formula; space group; system; functional; remark; result; lab value
MgCd2ZnO4; Cm; -; MN15; -; "theoretical widest gap near the Fermi level 3.562 eV; theoretical gap between filled and empty levels 3.562 eV"; -
strontium metatantalate; -; slab model of the (010) surface, thickness t ≈ 8 Å (ordered-cell indices); r²SCAN; -; ionization potential 6.67 eV; -
orthorhombic BaMgBi2O5; Immm; -; MACE-MPA-0 (machine-learned potential); -; formation energy -1.95 eV per atom; -
K2Sb2STe2Se; P1; -; r²SCAN; -; mean electron effective mass 0.38 electron masses; -
cubic ordered ZnSe0.25Te0.75; P-43m; Te_Se^0, 32-atom cell, chemical potentials of the pure elements; HSE; doubtful: it includes the strain energy of another functional's geometry; formation energy 0.45 eV; -
monoclinic ordered In0.25Ga0.125Al0.625N; Cm; -; evGW0@PBEsol; -; "theoretical widest gap near the Fermi level 3.140 eV; theoretical gap between filled and empty levels 3.140 eV"; -
Cu5Zn6; Immm; neutral Zn vacancy (11-fold site), 33-atom cell; vdW-DF3-opt1; -; density of states within about 0.4 eV of the Fermi level 0.267 states/eV per atom; -
rhombohedral Mg6Ga5N; R-3c; Si_Ga (10-fold site), 1 of 10 replaced; r²SCAN; -; density of states within about 0.4 eV of the Fermi level 0.264 states/eV per atom; -
tetragonal Mo4GaSe8; I-4m2; S_Se (3-fold site), 1 of 16 replaced; r²SCAN; doubtful: the cells may differ in a second way, such as a distortion that only some of them made, so their differences needn't come from the stated change; substitution energy -0.79 eV; -
monoclinic ordered Sb2AsTe0.5S1.5; Cm; -; r2SCAN+D3(BJ); -; volume 26.0 Å³ per atom; -
cubic TiMnRhGe(110) surface; F-43m; 12.6-Å-thick slab; rev-vdW-DF2; -; work function 4.63 eV; -
tetragonal AuAgIn(110) surface; I4mm; 15.2-Å-thick slab; r²SCAN; -; "mean distance to the nearest neighbour 2.899 Å; distance between the film's outermost nuclei 13.13 Å; shortest distance between two atoms 2.875 Å"; -
orthorhombic palladium; Cmcm; -; r²SCAN; -; "lattice constant a 2.761 Å; lattice constant b 4.761 Å; lattice constant c 9.098 Å; density 11.82 g/cm³; mean distance to the nearest neighbour 2.752 Å; mean distance from Pd to its 12 nearest neighbours 2.765 Å"; Pd (cubic, Fm-3m): density 12.02 g/cm³ (293 K)
cubic Mn3FeAu8Zn4; Pm-3m; -; GGA-PBEsol; -; "density 13.99 g/cm³; mean distance to the nearest neighbour 2.693 Å; lattice constant a 6.250 Å; mean distance from Mn to its 8 nearest neighbours 2.715 Å; mean distance from Fe to its 8 nearest neighbours 2.680 Å"; -
tetragonal PdPtNi2GeTi; P4mm; -; MACE-MPA-0 (machine-learned potential); -; volume 14.2 Å³ per atom; -
orthorhombic Ta2CN(110) surface; Cmc21; 12.4-Å-thick slab; HSE03; -; density of states within about 0.2 eV of the Fermi level 0.370 states/eV per atom; -
orthorhombic CaSn2S4; Ama2; -; r²SCAN; -; formation energy -1.00 eV per atom; -
trigonal ordered Cd0.5Zn0.5Se0.875Te0.125; P3m1; Sb_Se (site 7 of 7), 4.76% Sb doping; HSE; doubtful; net spin moment of the cell 0.981 μB; -
Ru2PtAl3; Cmmm; neutral Ru vacancy, 24-atom cell, from the pure elements; PET-OMat-S (machine-learned potential); -; formation energy 2.01 eV; -
orthorhombic Ni3AgCu4; Pmm2; In_Ag, 1 of 4 replaced; r²SCAN; -; substitution energy -0.60 eV; -
tetragonal AgCuIn2Te4; I-42m; -; PET-MAD-S 1.6 (machine-learned potential); -; formation energy -0.37 eV per atom; -
CsRb2MgBr5; Immm; (100) surface, 7.9 Å film; HISS; -; electron affinity 1.77 eV; -
tetragonal Ni6SbTe2(100) surface; I4mm; 3.8-Å-thick slab; GGA-PBEsol; -; surface energy 1.26 J/m²; -
ordered W0.2Mo0.8S0.8Se1.2; -; two-dimensional (2D) nanosheet; HISS; doubtful; ionization potential 6.22 eV; -
ZrTe; P-6m2; -; GGA-PBEsol; -; "elastic constant C33 205.6 GPa; elastic constant C44 114.4 GPa; Poisson's ratio (Hill average) 0.252; longitudinal speed of sound in a polycrystal 4.927 km/s; transverse speed of sound in a polycrystal 2.838 km/s; elastic Debye temperature 328.3 K"; -
Ca4Sn2N; -; slab model of the (001) surface, slab thickness of about 7 Å, indexed in the ordered cell, Ca atoms nearest the surface replaced with Cd; DFT-LDA; -; theoretical band gap 0.00 eV; -
cubic potassium hexabromoiridate(IV); Fm-3m; -; MACE-MPA-0 (machine-learned potential); -; lowest optical phonon at the zone centre (negative if imaginary) -26.97 cm⁻¹; -
tetragonal Hg2ZnSTe2; I-4m2; Se_S, 1 of 5 replaced; r²SCAN; -; theoretical gap between filled and empty levels 0.074 eV; -
orthorhombic lanthanum diselenide; Immm; -; GW (G0W0 from r2SCAN); -; theoretical smallest direct gap 2.196 eV; -
rhombohedral Au9In3BiSb2; R3; -; GGA-PBEsol; -; volume 21.9 Å³ per atom; -
monoclinic nickel pyrovanadate; C2/m; N_O (2-fold site), 1 of 21 replaced; GGA-PBEsol; -; "net spin moment of the cell 11 μB; largest spin moment on one atom 1.472 μB"; -
B-vanadia; -; Si_V, 1 of 8 replaced; LC-ωPBE; -; "theoretical widest gap near the Fermi level 8.327 eV; theoretical gap between filled and empty levels 8.327 eV; net spin moment of the cell 1 μB; largest spin moment on one atom 0.831 μB"; undoped V2O5 (layered bulk V2O5, Pmmn): optical gap 2.35 eV (optical measurement from earlier literature)